Calculated properties

tetragonal MnIrZn₂ in I4/mmm, No. 139
functional: DFT-PBEsol
electrical resistivity at 300 K: 9.5 uOhm cm

orthorhombic ZrRh in Pnma, No. 62
functional: DFT-r2SCAN
electrical resistivity at 300 K: 32.0 uOhm cm

CaBi in P63/mmc
functional: DFT-r2SCAN
electrical resistivity at 300 K: 38.0 uOhm cm

Tb2Au2In in P4/mbm
functional: DFT-r2SCAN
electrical resistivity at 300 K: 52.0 uOhm cm

tetragonal BaPdIn₆ in P4/mmm, No. 123
functional: DFT-r2SCAN
electrical resistivity at 300 K: 17.0 uOhm cm

tetragonal Hf₄AlAs in I422, No. 97
functional: DFT-r2SCAN
electrical resistivity at 300 K: 32.0 uOhm cm

hexagonal dihafnium sulfide in P6₃/mmc, No. 194
functional: PBEsol+SOC
electrical resistivity at 300 K: 45.0 uOhm cm

orthorhombic NdCoAl₄ in Pmma, No. 51
functional: DFT-r2SCAN
electrical resistivity at 300 K: 65.0 uOhm cm

tetragonal LaRh₂Zn₄ in P4₂/mnm, No. 136
functional: DFT-r2SCAN
electrical resistivity at 300 K: 20.0 uOhm cm

LiCu2P2 in I4/mmm
functional: DFT-r2SCAN
electrical resistivity at 300 K: 10.0 uOhm cm

cubic Mg₆In₂N in Fm3̄m, No. 225
functional: DFT-r2SCAN
electrical resistivity at 300 K: 15.0 uOhm cm

Sm2InGe2 in P4/mbm
functional: DFT-r2SCAN
electrical resistivity at 300 K: 51.0 uOhm cm

rhombohedral CuGeAsTe in R3m, No. 160
functional: DFT-r2SCAN
electrical resistivity at 300 K: 50.0 uOhm cm

cubic Rh₂FeGa in Fm3̄m, No. 225
functional: DFT-PBEsol
electrical resistivity at 300 K: 6.9 uOhm cm

InTe in Fm-3m
functional: DFT-r2SCAN
electrical resistivity at 300 K: 25.0 uOhm cm

cubic LaIrSi in P2₁3, No. 198
functional: PBEsol+SOC
electrical resistivity at 300 K: 89.0 uOhm cm

Co2VAl in Fm-3m
functional: DFT-PBEsol
electrical resistivity at 300 K: 15.0 uOhm cm

NbV2C2 in R-3m
functional: DFT-r2SCAN
electrical resistivity at 300 K: 17.0 uOhm cm

rhombohedral Pd₃Se₂ in R32, No. 155
functional: DFT-r2SCAN
electrical resistivity at 300 K: 26.0 uOhm cm

D03 FeCo₃
functional: DFT-PBEsol
electrical resistivity at 300 K: 3.7 uOhm cm

orthorhombic V₃B₄ in Immm, No. 71
functional: DFT-r2SCAN
electrical resistivity at 300 K: 10.0 uOhm cm

tetragonal La₂RhIn₈ in P4/mmm, No. 123
functional: DFT-r2SCAN
electrical resistivity at 300 K: 21.0 uOhm cm

tetragonal ScTe₄ in P4/mcc, No. 124
functional: PBEsol+SOC
electrical resistivity at 300 K: 52.0 uOhm cm

tetragonal ErNi₄As₂ in P4₂/mnm, No. 136
functional: DFT-r2SCAN
electrical resistivity at 300 K: 38.0 uOhm cm

tetragonal CaAg₈Zn₄ in I4/mmm, No. 139
functional: DFT-r2SCAN
electrical resistivity at 300 K: 8.3 uOhm cm

L21 Au₂HfIn
functional: DFT-r2SCAN
electrical resistivity at 300 K: 19.0 uOhm cm

Mg2Ga5 in I4/mmm
functional: DFT-r2SCAN
electrical resistivity at 300 K: 17.0 uOhm cm

rock-salt TiN in Fm-3m
functional: DFT-r2SCAN
electrical resistivity at 300 K: 16.0 uOhm cm
lab value: resistivity 21.7 μΩ cm (bulk)

tetragonal W₂MnB₂ in P4/mbm, No. 127
functional: DFT-PBEsol
electrical resistivity at 300 K: 26.0 uOhm cm

DyPtAs in P63/mmc
functional: DFT-r2SCAN
electrical resistivity at 300 K: 46.0 uOhm cm

antiperovskite Mn3PtN in Pm-3m
functional: DFT-PBEsol
electrical resistivity at 300 K: 120.0 uOhm cm
lab value: Mn3PtN (Pm-3m): resistivity 109 μΩ cm (film, 5 nm, 295 K, DC four-point probe)

cubic Laves phase TaCr₂
functional: DFT-r2SCAN
electrical resistivity at 300 K: 38.0 uOhm cm